First-principles data

At the HSE06@PBE level, K2PbSnCl6 [P4/mmm] shows a calculated bandgap energy of 1.75 eV.
According to DFT (r2SCAN), Cd2Zn3SeTe4 [R3m] has an average volume per atom of 29.9 Å³/atom.
According to vdW-DF2, ordered Mg0.4Zn0.6O [#160] has an electron band mass of 0.23 m₀.
According to DFT (r2SCAN), RuIn3 [#136] (uniaxial [001] strain of +3%) has an electron band mass of 0.77 m₀.
In experiments on ZrO2 (P21/c), the volume is 11.72 Å³/atom (diffraction). At the PET-OMat-S+D3(BJ) (machine-learned potential) level, anatase-type ZrO2 shows an average volume per atom of 14.4 Å³/atom.
When unstrained FeVO4 (P-1) is measured, the ordered moment is 4.51 μB (for Fe, the largest of three sites, along the ellipse's major axis, at 2 K, by neutron diffraction). At the DFT (PBE) level, FeVO4 [Cmcm] (+1.5% shear strain between [001] and [010]) (remark: not the ground state) shows a highest spin moment of any atom of 3.964 μ_B, a strain energy per atom of 0.493 meV atom⁻¹ and a shearing stress of 0.869 GPa.
At the vdW-DF-C09 level, CuBiO2 [#71] ((010) plane strained biaxially by -2.25%) shows a strain energy per atom of 9.966 meV atom⁻¹ and an average in-plane normal stress (+ tensile, − compressive) of -4.415 GPa.
According to SevenNet-0+D3(BJ) (machine-learned potential), Hg2Zn5STe6 [#160] has an elastic constant C44 of 8.62 GPa.